Calculated properties

Crystal & Space group & Case & Method & Remark & Result & measured \\
\hline
hexagonal PuGa$_2$ & P6/mmm, #191 & - & SevenNet-l3i5 (machine-learned potential) & - & volume 20.7 Å³ per atom & - \\
trigonal BaYCu$_2$Pb$_2$ & P$\bar{3}$m1, #164 & - & PET-OMat-S (machine-learned potential) & - & second-order elastic constant C$_{44}$ 21.88 GPa; Poisson's ratio ν$_H$ in the Hill approximation 0.252; longitudinal wave speed c$_L$ in a polycrystal 3.220 km/s; speed of sound (shear waves, polycrystal) 1.854 km/s; θ$_D$ from the mean sound velocity 204.7 K & - \\
trigonal Hf$_2$SnV$_2$S$_{10}$ & P$\bar{3}$m1, #164 & - & PBEsol+DMFT & - & largest long-lived d-shell local moment in the paramagnetic state 0.941 μ_B; maximum short-time (τ = 0) d-shell moment 1.906 μ_B; quasiparticle mass renormalization 1.869 & - \\
Ni2VTaO6 & R3 & - & r²SCAN & - & heat of formation -2.21 eV/atom & - \\
orthorhombic ZnSiO$_3$ & Amm2, #38 & - & evGW@r2SCAN & - & theoretical E$_{gap}$ 6.67 eV & - \\
Li2HgGeTe2S2 & C2 & - & PET-OMAD-S+D3(BJ) (machine-learned potential) & - & bulk modulus 36 GPa & - \\
NaCl-type GaTe & - & - & PBEsol & - & near-Fermi-level density of states (DOS, window half-width ≈ 0.2 eV) 0.386 states/eV per atom; ⟨v$_F$⟩ 11.79 10⁵ m/s & - \\
tetragonal FePt$_2$Ni & P4/mmm, #123 & under +4.5% shear between [110] and [001] & PBEsol & - & near-Fermi-level density of states (DOS, window half-width ≈ 0.2 eV) 0.876 states/eV per atom; ⟨v$_F$⟩ 3.285 10⁵ m/s; spin polarisation near the Fermi level -52.76 %; maximum atom-resolved spin moment 3.165 μ_B; E$_{strain}$ 11.11 meV per atom; stress in shear 5.943 GPa & - \\
TaCr3S8 & R-3m & spins up-up-down & mBEEF & - & near-Fermi-level density of states (DOS, window half-width ≈ 0.4 eV) 0.588 states/eV per atom; spin polarisation near the Fermi level 19.73 %; maximum atom-resolved spin moment 2.808 μ_B; relative energy (ferromagnetic start = 0) 83.75 meV per Cr atom & - \\
21R-SiC & R3m, #160 & ε_[1$\bar{1}$00] = -2%, uniaxial & GFN1-xTB (tight binding) & - & theoretical min. direct gap 2.936 eV & unstrained SiC (cubic, F-43m): smallest direct gap 6.0 eV (300 K) \\
tetragonal MgAg$_2$SnSe$_4$ & I$\bar{4}$2m, #121 & (110) in-plane biaxial strain of -0.75% & PET-OMAD-S (machine-learned potential) & - & E$_{strain}$ 0.581 meV per atom; mean in-plane stress σ$_∥$ (positive = tensile) -0.490 GPa & - \\
orthorhombic K$_2$PdO$_2$ & Cmc2$_1$, #36 & - & PBEsol & doubtful & average electron effective mass 2.02 mₑ & - \\
L12 AgCu3 & Pm-3m & - & r²SCAN & - & theoretical E$_{gap}$ 0.00 eV & - \\
trigonal Mo$_3$S$_4$Te$_2$ & P$\bar{3}$m1, #164 & - & HSE06 & doubtful: it includes the strain energy of another functional's geometry & heat of formation -0.42 eV/atom & - \\
monoclinic GaAl$_6$NAs$_6$ & Cm, #8 & - & HSE06 & - & theoretical min. direct gap 1.097 eV & - \\
tetragonal EuSrTi$_2$O$_6$ & I$\bar{4}$2m, #121 & - & PBEsol+SOC & - & near-Fermi-level density of states (DOS, window half-width ≈ 0.2 eV) 0.828 states/eV per atom; maximum atom-resolved spin moment 6.386 μ_B; maximum absolute m$_{orb}$ over all atomic sites 0.555 μ_B & - \\
monoclinic Y$_6$N$_5$F & C2/m, #12 & (001) in-plane biaxial strain of +1% & optB88-vdW & - & near-Fermi-level density of states (DOS, window half-width ≈ 0.4 eV) 0.214 states/eV per atom & - \\
triclinic C$_8$H$_{10}$BrNO & P$\bar{1}$, #2 & - & DD-r2SCANH & - & theoretical min. direct gap 5.404 eV & - \\
gamma-TiAl & P4/mmm & +0.5% uniaxial strain along [001] & MACE-MPA-0 (machine-learned potential) & - & volume 16.2 Å³ per atom & - \\
trigonal Ba$_3$As$_2$S$_8$ & P$\bar{3}$m1, #164 & (0001) in-plane biaxial strain of +0.75% & mBJ & - & harmonic average of the effective mass of holes over crystal directions 1.012 mₑ; median optical excitation energy 6.930 eV & - \\
monoclinic Zn$_2$Zr$_3$O$_8$ & C2/m, #12 & - & r²SCAN & - & volume 12.8 Å³ per atom & - \\
monoclinic Ba$_2$SiO$_4$ & P2$_1$/m, #11 & (100) in-plane biaxial strain of -2.4% & r2SCAN50 & - & theoretical min. direct gap 9.325 eV & - \\
tetragonal Ni$_4$SnSb & P4mm, #99 & - & r²SCAN & - & bulk modulus 147 GPa & - \\
wolframite InTaO$_4$ & P2/c, #13 & +2% equibiaxial strain in (010), other strain components zero & HSE06 & - & lowest photon energy hν with α ≥ 10 μm⁻¹ 5.428 eV; R at 589 nm 12.39 %; real part of the complex refractive index at 589 nm 2.087; extinction coefficient k at 589 nm 0.000; real part of the complex refractive index at 193 nm 3.023; extinction coefficient k at 193 nm 1.057 & - \\
SiH4 & I-43m & - & rVV10 & - & average electron effective mass 0.88 mₑ & - \\
C24H18N6 & P-1 & +2.4% biaxial strain in the (010) plane & PET-OMat-S+D3(BJ) (machine-learned potential) & - & volume 10.3 Å³ per atom & unstrained C24H18N6 (P-1): volume 10.20 Å³/atom (298 K, diffraction) \\
orthorhombic Pb$_2$Zn$_2$S$_3$Te & Amm2, #38 & - & r²SCAN & - & theoretical E$_{gap}$ 0.58 eV & - \\
tetragonal Ir$_2$Ni$_4$Ga$_2$C & P4/mmm, #123 & - & r²SCAN & - & near-Fermi-level density of states (DOS, window half-width ≈ 0.2 eV) 0.240 states/eV per atom & - \\
monoclinic CsAlS$_2$ & C2/c, #15 & fixed CsAlSe$_2$ cell & PBEsol+D3(BJ) & - & average electron effective mass 0.33 mₑ & - \\
rhombohedral SiCl$_3$ & R$\bar{3}$, #148 & - & HSEsol & - & theoretical min. direct gap 6.493 eV; median optical excitation energy 11.02 eV & - \\
cubic CSe$_2$ & Pa$\bar{3}$, #205 & - & HISS & - & average electron effective mass 1.54 mₑ & - \\
tetragonal Sc$_4$IrCo & P4/mmm, #123 & - & optPBE-vdW & - & spin polarisation near the Fermi level 9.35 %; maximum atom-resolved spin moment 0.760 μ_B & - \\